First-principles data

Within PBEsol, Ga6InN7 [R-3m] is found to have a volume of 9.9 Å³/atom.

Li16Nb2N8O [R-3] (+1.6% biaxial strain in the (0001) plane) was studied in PET-OMat-S (machine-learned potential), where its volume equals 9.9 Å³/atom.

monoclinic ordered AlTa0.5Nb0.5O4 [Cm, No. 8] (-1.2% biaxial strain in the (010) plane) was studied in SevenNet-l3i5 (machine-learned potential), where its volume equals 12.0 Å³/atom.

hexagonal ordered PbS0.25Se0.75 [P-6m2, No. 187] was studied in PET-OMat-S (machine-learned potential), where its volume equals 35.9 Å³/atom.

rhombohedral ZrSrN2 [R-3m, No. 166] (-1.6% biaxial strain in the (0001) plane) was studied in LDA, where its volume equals 13.5 Å³/atom.

Within PBE, CsCl-type cobalt aluminide (+0.5% biaxial strain in the (110) plane) is found to have a volume of 11.7 Å³/atom.

15R-SiC [R3m] (-0.75% biaxial strain in the (0001) plane) was studied in PET-OMat-S (machine-learned potential), where its volume equals 10.3 Å³/atom. Measurements on unstrained SiC (P3m1) find a volume of 10.33 Å³/atom (diffraction).

monoclinic VNiTe4 [P21/m, No. 11] (-2.4% uniaxial strain along [010]) was studied in PBEsol, where its volume equals 23.6 Å³/atom.

Within PBE, rhombohedral GaZnYO4 [R3m, No. 160] is found to have a volume of 12.8 Å³/atom.

orthorhombic ZrLi4S3O [Cmc21, No. 36] was studied in SevenNet-l3i5 (machine-learned potential), where its volume equals 18.0 Å³/atom.

monoclinic ordered Sc1.5Al1.5YN4 [Cm, No. 8] was studied in PBE, where its volume equals 11.6 Å³/atom.

Within PBEsol, tetragonal NiHfSi2 [P4/mmm, No. 123] is found to have a volume of 13.9 Å³/atom.